DFT results

r²SCAN predicts that trigonal SrV2PdO8 (strontium vanadium palladium oxide) (P-3) has a calculated bandgap energy of 2.18 eV. HSE06 predicts that orthorhombic Ti-Cu compound TiCu2 (Cmcm) has a calculated bandgap energy of 0.00 eV. PBE0 gives orthorhombic InAl2P3 (indium aluminum phosphide) (Imm2) a calculated bandgap energy of 2.96 eV. PBEsol+D3(BJ) gives trigonal CGaNSi (P3m1) (using the AlSiCN cell parameters) a calculated bandgap energy of 3.13 eV. PBEsol predicts that scheelite-type MoO4Sr (I41/a) ((100) biaxial strain, ε_∥ = +4.5%, ε_⊥ = 0) has a calculated bandgap energy of 3.72 eV. optB88-vdW predicts that trigonal SrZn2F6 (strontium zinc fluoride) (P-31m) (+1% axial strain in the [1-100] direction) has a calculated bandgap energy of 4.66 eV. HSE06 gives orthorhombic ordered In0.4Ga0.4Al0.2As (Imm2) (using the In2Ga2AlSb5 cell parameters) a calculated bandgap energy of 0.00 eV. HSE06 gives rhombohedral AsNaTe2Zr2 (R-3m) a calculated bandgap energy of 0.00 eV. HSE03 gives tetragonal ordered MgSe0.5Te0.5 (I-42d) (-1.5% (100) biaxial strain) a calculated bandgap energy of 3.04 eV. evGW0@PBEsol predicts that rhombohedral ordered Ga0.25Al0.75N (R3m) (4 GPa) has a calculated bandgap energy of 4.25 eV. As measured, Ga0.25Al0.75N (alloy, wurtzite, P63mc) has a band gap of 5.25 eV (film, 300 K, deep-UV photoluminescence). AM05 predicts that Au2AgCuIn2 (C2) has a calculated bandgap energy of 0.00 eV. HSE06 gives wurtsalt N2ZnZr (+1.5% (0001) biaxial strain) a calculated bandgap energy of 3.24 eV. r²SCAN predicts that hexagonal CN3RuW3 (P-6m2) (using the NbW3CN3 cell parameters) has a calculated bandgap energy of 0.00 eV. TASK gives cubic Rb-Pt compound Rb2Pt (Fm-3m) (using the K2Pt cell parameters) a calculated bandgap energy of 2.73 eV. AM05 predicts that TiIr (Pm-3m) has a calculated bandgap energy of 0.00 eV. As measured, TiIr (phase not stated) has a band gap of 0 eV (a metal, no gap). PBEsol predicts that tetragonal Mo-Ir-Pt compound Mo3IrPt2 (P4/mmm) has a calculated bandgap energy of 0.00 eV.